Simulation summary

At the SevenNet-l3i5 (machine-learned potential) level, Pb3ZrTi2O9 [P4mm] (remark: doubtful: it relaxed to a cell whose proportions differ from the given one's by over 8%) shows a mean atomic volume of 14.5 Å³/atom.
According to hybrid DFT (HSE06), Sn5Si7 [P3m1] (-0.8% biaxial strain in the (10-10) plane) has a calculated band gap Eg of 0.25 eV.
According to DFT (PBEsol), tetragonal Sr2CdFeO4 [No. 139] (remark: doubtful) has a density of electronic states g(E) within roughly 0.2 eV on either side of the Fermi level of 0.460 states/eV per atom and an electron spin polarization in an energy window around EF of -60.52 %.
According to GFN1-xTB (tight binding), CuAu-ordered Ga2PAs [P-4m2] (-2% biaxial strain in the (001) plane) (remark: without LO-TO splitting) has a highest optical phonon frequency at Γ of 305 cm^-1.
According to MS2, wurtzite gallium phosphide [No. 186] has a mean atomic volume of 20.7 Å³/atom. As measured, GaP (F-43m) has a volume of 20.24 Å³/atom (diffraction).
According to DFT (PBE), monoclinic IrCoNi2Si4 [No. 6] (-1.5% biaxial strain in the (001) plane) has a mean atomic volume of 12.6 Å³/atom.
According to PBE+D3(BJ), TaSnSe4 [P-6m2] has a softest optical mode frequency at q = 0 (negative if unstable) of 23.35 cm^-1.
According to DFT (r2SCAN), orthorhombic WMoN2 [No. 25] has an a-axis lattice constant of 2.859 angstrom, a b-axis length of 2.874 angstrom, a cell length c of 4.964 angstrom, a volumetric mass density of 12.53 g/cm3, an average nearest-neighbor distance of 2.170 angstrom and a smallest first-neighbour distance of tungsten of 2.152 angstrom.
At the DFT-LDA level, monoclinic ZrV2IrSi4 [No. 6] shows a density of electronic states g(E) within roughly 0.2 eV on either side of the Fermi level of 0.595 states/eV per atom.
At the rev-vdW-DF2 level, WHfS3Se [P3m1] shows a volumetric mass density of 7.201 g/cm3, an average nearest-neighbor distance of 2.503 angstrom, an a-axis lattice constant of 3.456 angstrom, a cell length c of 11.98 angstrom and an avg. NN distance at the Hf site (6 neighbors) of 2.514 angstrom.
According to DFT (PBEsol), rhombohedral Ga2Al2Sb3As [No. 160] (remark: doubtful: it includes the strain energy of another functional's geometry) has a formation energy from the elements of -0.15 eV per atom.
At the HSE06@PBE level, cubic SbRb3 [Fm-3m] shows a calculated band gap Eg of 1.08 eV. In experiments on it, the band gap is 1.0 eV (β).